Q: What does PET-MAD-S 1.6+D3(BJ) (machine-learned potential) give for layered LiCoO2 in R-3m?
A: The lattice thermal conductivity at room temperature, averaged over x, y and z is 27.45 W m⁻¹ K⁻¹, the 300 K lattice thermal conductivity (LTC) transverse to the c axis is 37.38 W m⁻¹ K⁻¹, the lattice thermal conductivity κL along c at room temperature is 7.595 W m⁻¹ K⁻¹ and the mean κ_lat of the monoisotopic crystal at room temperature is 27.99 W m⁻¹ K⁻¹.
In experiments on it, the thermal conductivity is 4 W/(m K) (polycrystal, 280 K, steady-state).

Q: What does PET-MAD-S 1.6 (machine-learned potential) give for MgSe2Zn in No. 115?
A: The lattice thermal conductivity at room temperature, averaged over x, y and z is 17.31 W m⁻¹ K⁻¹, the 300 K lattice thermal conductivity (LTC) transverse to the c axis is 18.32 W m⁻¹ K⁻¹, the lattice thermal conductivity κL along c at room temperature is 15.30 W m⁻¹ K⁻¹ and the mean κ_lat of the monoisotopic crystal at room temperature is 18.62 W m⁻¹ K⁻¹.